Calculated properties

[GFN1-xTB (tight binding)] ordered W0.25Mo0.75Se2 (Pmm2): cell volume per atom = 20 Å³/atom
[DFT-PBE] beta-Sn3N4 (P63/m): cell volume per atom = 18 Å³/atom
[PET-OMAD-S (machine-learned potential)] Hf2CN (P4/mmm): cell volume per atom = 12 Å³/atom
[DFT-r2SCAN] RuCuAl (F-43m): cell volume per atom = 15 Å³/atom
[PET-MAD-S 1.6 (machine-learned potential)] ordered Si0.5Sn0.5 (Cm): cell volume per atom = 27 Å³/atom
[PET-OMAD-S (machine-learned potential)] InGaAl4P6 (C222): cell volume per atom = 21 Å³/atom
[DFT-PBEsol] RuMnO4 (Cmmm) (remark: doubtful): cell volume per atom = 10 Å³/atom
[PET-MAD-S 1.6 (machine-learned potential)] Cs2HgTeS (Pmc21): cell volume per atom = 43 Å³/atom
[DFT-PBEsol] InGaAlP3 (Imm2): cell volume per atom = 22 Å³/atom
[DFT-PBE] SiC (P-6m2): cell volume per atom = 11 Å³/atom [measured: SiC (R3m): volume 10.35 Å³/atom (diffraction)]
[PET-OMAD-S (machine-learned potential)] Cd2ZnS2Se (Imm2): cell volume per atom = 24 Å³/atom
[EAM (force field)] PtCuAl3 (P3m1) (remark: doubtful: it relaxed to a cell whose proportions differ from the given one's by over 8%): cell volume per atom = 16 Å³/atom
[DFT-r2SCAN] Pb4SnS5 (Immm): cell volume per atom = 26 Å³/atom
[MACE-MPA-0 (machine-learned potential)] α-ThSi2: cell volume per atom = 20 Å³/atom [measured: volume 20.35 Å³/atom (diffraction)]
[PBE+D3(BJ)] Hf3SnZr4S16 (C2/m): cell volume per atom = 22 Å³/atom
[PET-OMAD-S (machine-learned potential)] ordered Mo0.75W0.25Si2 (Immm): cell volume per atom = 13 Å³/atom